When Ti2CuHg in P4/nmm is calculated with DFT (r2SCAN), the shear modulus μ is 50 GPa and the E is 133 GPa.
When KNaNbSbO$_{6}$ in R3, rhombohedral is calculated with DFT (r2SCAN), the formation energy per atom is -2.24 eV atom⁻¹.
When β-NaFeO2-type LiInSe$_{2}$ is calculated with r2SCAN+rVV10, the cell volume per atom is 25.9 Å3/atom.
When TbGeSe3 in R-3 is calculated with r2SCAN+D4 (remark: 4f moments left out), the net magnetization is 0.00 μB/atom.
As measured, LaScO3 (Pnma) has a volume of 13.31 Å³/atom (diffraction). When orthorhombic perovskite LaScO$_{3}$ is calculated with DFT-PBEsol, the cell volume per atom is 13.1 Å3/atom.
When Ge$_{4}$Se$_{9}$ in Pca2$_{1}$, orthorhombic is calculated with the study of doping limits (r2SCAN+rVV10, against HSE06's band edges), the n-type dopability limit below the conduction-band minimum (CBM) is 0.11 eV and the p-type Fermi-level pinning energy above the valence-band maximum is 0.07 eV.
We ran DFT (r2SCAN) on the (110) surface of MgMo$_{2}$O$_{6}$ in P4$_{2}$/mnm, tetragonal and found that its energy of adsorption of NH$_{3}$ (r²SCAN meta-GGA) is -1.10 eV.
When CaMgTeSe in P6$_{3}$mc, hexagonal is calculated with the study of doping limits (r2SCAN+rVV10, against HSE06's band edges), the p-type Fermi-level pinning energy above the valence-band maximum is -0.35 eV, the n-type dopability limit below the conduction-band minimum (CBM) is 0.34 eV and the larger of the doping-limit offsets E$_{C}$ − E$_{lim}$(n) and E$_{lim}$(p) − E$_{V}$ is 0.34 eV.
We ran DFT (r2SCAN) on Nb$_{2}$CoAl$_{3}$ in R-3m, rhombohedral and found that its calculated band gap is 0.00 eV.
We ran DFT (r2SCAN) on Ni$_{2}$GaSi$_{3}$ in P-4m2, tetragonal and found that its crystallographic density D$_{x}$ is 5.65 g/cm³, its ΔE vs. competing phases is -2 meV/atom, its E$_{coh}$ is 4.74 eV atom⁻¹ and its DOS at the Fermi level is 0.17 per eV per atom.
We ran DFT (r2SCAN) on the (100) surface of Mg$_{5}$SnV$_{12}$O$_{36}$ in C2/m, monoclinic and found that its E$_{surf}$ is 0.62 J/m^2.
We ran DFT (r2SCAN) on ZnIn$_{2}$SiN$_{4}$ in Pna2$_{1}$, orthorhombic and found that its formation energy per atom is -0.50 eV atom⁻¹.
When SrSbO$_{3}$ in P2$_{1}$/c, monoclinic is calculated with DFT (r2SCAN), the cell volume per atom is 14.3 Å3/atom.
We ran DFT (r2SCAN) on the (401) surface of Ca5Au2Tl4 in Pbam and found that its electron work function is 3.14 eV.
We ran DFT (r2SCAN) on the (001) surface of BaTi$_{8}$NbGa$_{26}$AlO$_{5}$ in I4mm, tetragonal and found that its adsorption energy of intact H$_{2}$ (r²SCAN) is -0.13 eV.
When CsBaSr$_{2}$Mg$_{7}$Al$_{9}$N$_{16}$ in P1, triclinic is calculated with DFT (r2SCAN), the electronic contribution to the dielectric constant from r2SCAN is 4.85.
When Ti$_{3}$Sn$_{2}$B$_{4}$ in P-3m1, trigonal is calculated with DFT (r2SCAN), the crystallographic density D$_{x}$ is 6.16 g/cm³, the ΔE vs. competing phases is 96 meV/atom, the E$_{coh}$ is 5.77 eV atom⁻¹ and the DOS at the Fermi level is 0.26 per eV per atom.
When an arsenic-for-selenium substitution in BiW$_{2}$Se$_{3}$SBr$_{2}$Cl in C2, monoclinic is calculated with r2SCAN+rVV10, against HSE06's band edges, the acceptor ionization energy ΔE$_{A}$ from the valence band edge is 0.22 eV, the depth of the deepest CTL from the closest band edge is 0.22 eV, the acceptor-related photoluminescence band maximum ħω_max is 1.58 eV and the classical barrier for nonradiative carrier capture is 8.89 eV.
When NiCu3Al4 in R-3m is calculated with DFT (r2SCAN), the net magnetization is 0.00 μB/atom.
We ran DFT (r2SCAN) on Sn$_{3}$SiO$_{4}$(PO$_{4}$)$_{2}$ in P2$_{1}$2$_{1}$2$_{1}$, orthorhombic and found that its cell volume per atom is 13.9 Å3/atom.
We ran DFT (r2SCAN) on ThMnAsN in P4/nmm and found that its crystallographic density D$_{x}$ is 8.20 g/cm³, its ΔE vs. competing phases is -167 meV/atom and its E$_{coh}$ is 5.64 eV atom⁻¹.
We ran DD-r2SCANH with spin-orbit coupling on SnWO4 in Pnna and found that its bandgap difference (lowest direct − fundamental, DD-r2SCANH) is 0.02 eV.
When W$_{2}$As$_{3}$S$_{4}$ in P312, trigonal is calculated with vdW-DF-cx, the net magnetization is 0.00 μB/atom.
We ran hybrid DFT (HSE06) on Sb2O5 in C2/c and found that its calculated minimum direct band gap is 2.36 eV.
We ran DFT (r2SCAN) on BiBO$_{3}$ in P2$_{1}$2$_{1}$2$_{1}$, orthorhombic and found that its B$_{0}$ is 55 GPa.
Experiment gives BeTe (F-43m) a smallest direct gap of 4.1 eV (298 K), a band gap of 2.8 eV (indirect) and a density of 5.09 g/cm³ (zincblende, calculated density). When BeTe in F-43m, cubic is calculated with hybrid DFT (HSE06), the calculated minimum direct band gap is 4.47 eV, the calculated band gap with SOC is 2.35 eV, the crystallographic density D$_{x}$ is 5.07 g/cm³ and the ΔE vs. competing phases is -500 meV/atom.
We ran the study of doping limits (r2SCAN+rVV10, against HSE06's band edges) on trigonal BiAl₃Te₆ in P-31m, no. 162 and found that its p-type Fermi-level pinning energy above the valence-band maximum is 0.01 eV and its n-type dopability limit below the conduction-band minimum (CBM) is 0.67 eV.
We ran DFT (r2SCAN) on SrNi7Al8 in R3m and found that its crystallographic density D$_{x}$ is 5.17 g/cm³, its E$_{coh}$ is 4.52 eV atom⁻¹ and its DOS at the Fermi level is 0.48 per eV per atom.
When the (123) surface of Sm3Pd3Ga8 in Immm is calculated with DFT (r2SCAN), the adsorption energy of intact H$_{2}$ (r²SCAN) is -0.20 eV.
We ran DFT-PBEsol on the (100) surface of Y$_{4}$GaThS$_{4}$ in I4/m, tetragonal and found that its E$_{surf}$ is 1.01 J/m^2.
When Cs$_{3}$Li$_{2}$CuSeS$_{2}$ in Pmma, orthorhombic is calculated with hybrid DFT (HSE06), the calculated minimum direct band gap is 2.98 eV and the calculated band gap with SOC is 2.89 eV.
When the (100) surface of cubic antiperovskite Ca$_{3}$PbO is calculated with DFT (r2SCAN) (remark: may be polar), the E$_{surf}$ is 1.03 J/m^2.